PbTiH₄ (No. 166) was studied in optB88-vdW, where its volume equals 11 Å³/atom.
Within DFT (LDA), Pt₄NiCd (No. 123) is found to have a volume of 14 Å³/atom.
Na₂CuSbS₄ (No. 121) was studied in DFT-r2SCAN, where its volume equals 24 Å³/atom.
rock-salt CaO (Fm-3m) (+2.4% uniaxial strain along [110]) was studied in TM, where its volume equals 14 Å³/atom. Experimentally, unstrained CaO (Fm-3m) has a volume of 13.95 Å³/atom (298 K, diffraction).
WRh₂Ga (No. 139) was studied in DFT-r2SCAN, where its volume equals 14 Å³/atom.
Within DFT-r2SCAN, Li₁₂As₂BiP (No. 44) (-3.6% axial strain in the [010] direction) is found to have a volume of 16 Å³/atom.
ZrIrSi (No. 189) was studied in PET-OMat-S (machine-learned potential), where its volume equals 16 Å³/atom.
D019 MoCo3 (P63/mmc) was studied in DFT-PBEsol, where its volume equals 11 Å³/atom. As measured, MoCo3 (P63/mmc) has a volume of 11.69 Å³/atom (diffraction).
Within PET-OMAD-S (machine-learned potential), Pb₂BeSSe₂ (No. 107) is found to have a volume of 24 Å³/atom.
Pb2GeMgTe4 (Cmmm) (at 6 GPa) was studied in DFT-r2SCAN, where its volume equals 28 Å³/atom.
Within HISS, Y₃Sc₃Al₂N₈ (No. 160) (-0.75% axial strain in the [11̄00] direction) is found to have a volume of 12 Å³/atom.
Within PET-OMat-S (machine-learned potential), Cr6AgSe8 (R-3) is found to have a volume of 19 Å³/atom.